DFT results

- Co3NiAs3S5 [R3, no. 146]: DFT (r2SCAN) calculated E_gap 0.0 eV
- zinc-blende indium arsenide(1 0 0) surface [F-43m, no. 216]: r2SCAN+rVV10 E_surf 0.9 J m-2 [lab value: InAs (F-43m): surface energy = 0.43 J/m² (single crystal, (110) face, indentation)]
- barium chlorate [Fdd2, no. 43]: derived from a search for surface states (r2SCAN) (remark: may differ on a face or cut of like energy) surface-to-bulk band gap ratio (semilocal DFT) 96 %
- Ce2InO2 [I4/mmm]: hybrid DFT (HSE06) calculated E_gap 0.0 eV
- ordered NiGe0.125Si0.875 [P-1, no. 2]: DFT (r2SCAN) (remark: 22% if the elements aren't told apart) area fraction of the dominant facet family in the Wulff shape 12.4 %
- In2Ba4Te2S5 [P4/mbm, no. 127]: hybrid DFT (HSE06) calculated E_gap 2.9 eV
- ZnNiU(0001) surface [P-62m, no. 189], slab: large: DFT (r2SCAN) E_ads(S) from r2SCAN -3.37 eV
- GaLi4F7 [P-1, no. 2]: r2SCAN+rVV10 magnetic moment 0.0 μ_B/atom
- ordered Mg0.75Cd0.25S [Pmn21, no. 31]: hybrid DFT (HSE06) calculated E_gap 3.9 eV
- Pt6PdLi(1 1 1) surface [Fm-3m, no. 225]: RPBE ΔE_ads of undissociated O2 at the RPBE level -0.87 eV
- AgCu2Pd2Pr [Imm2, no. 44]: DFT (r2SCAN) (remark: 4f moments left out) magnetic moment 0.0 μ_B/atom
- IrErP [Pnma, no. 62]: DFT (r2SCAN) area-averaged γ of the equilibrium crystal shape (ECS) 1.28 J m-2, flatness of the Wulff construction 1.138, elongation of the crystal's equilibrium form 1.05, Wadell sphericity of the Wulff polyhedron 0.94, energy of formation for a particle 5 nanometres in size -1.106 eV/atom
- BiSb3S6 [P21/m], gap: HSE06, wavelength: 589, thickness: 500: r2SCAN with spin-orbit coupling, by independent particles and with the shift to HSE06's gap spread of the absorption onset energy E_onset between polarisations (with SOC) 0.10 eV, absorption coefficient at 589 nm with SOC 9.08 per μm, maximum theoretical photovoltaic efficiency of a 500 nm thick absorber layer including spin-orbit coupling 25.5 %, IPA optical dielectric constant including spin-orbit interaction 12.14
- PtSbTe(1 0 0) surface [P213, no. 198]: RPBE ΔE_O (RPBE) 1.60 eV, RPBE adsorption energy of CO -0.32 eV, relative adsorption energy E_ad(O) − E_ad(CO) at the RPBE level 1.92 eV
- SnHgCu2Te4 [I-42m, no. 121]: DFT (r2SCAN) formation energy -0.2 eV/atom
- CuNdSrS3 [Pnma, no. 62]: DFT (r2SCAN) (remark: no self-trapped carrier was found) self-trapped hole (STH) binding energy 0.00 eV
- K2Fe2O7B2 [P321, no. 150]: r2SCAN+U bulk modulus 48 GPa
- CuAu-ordered Ga0.5Al0.5As(0 0 1) surface: DFT (r2SCAN) E_surf 0.9 J m-2
- Hg2MgSe3 [Imm2, no. 44]: hybrid DFT (HSE06) calculated E_gap 1.0 eV
- Au2C3S3 [C2/m]: DFT (r2SCAN) bulk modulus 36 GPa
- ScNiRa2PO3 [P4/nmm, no. 129]: DFT (r2SCAN) formation energy -2.5 eV/atom
- Ag7LiB24O40 [P1, no. 1]: r2SCANh calculated E_gap 3.8 eV
- SnTiO3 [R-3, no. 148]: hybrid DFT (HSE06) calculated E_gap 2.6 eV [lab value: band gap = 1.82 eV (powder, diffuse reflectance)]
- LiCsTeO4 [I-4, no. 82]: hybrid DFT (HSE06) calculated E_gap 4.9 eV